| crystal | symmetry | functional | average volume per atom [Å^3/atom] | experiment |
|---|---|---|---|---|
| NaAg3S2 | R-3m | r²SCAN | 21 | NaAg3S2 (Fd-3m): volume 19.66 Å³/atom (diffraction) |
| monoclinic AgCd2InS4 | #8 | HSEsol | 24 | - |
| tetragonal Pa2ZnAs4 | #122 | r²SCAN | 22 | - |
| orthorhombic PrLuO3 | #63 | r²SCAN | 14 | - |
| tetragonal CsLa2I4Cl | #140 | HSE06+D3 | 35 | - |
| cubic Ca8GeC | #225 | GGA-PBE | 34 | - |
| tetragonal cesium tetrachloromanganate(II) | #139 | r²SCAN+U | 32 | - |
| cubic K2CoMnF6 | #225 | r²SCAN+U | 14 | - |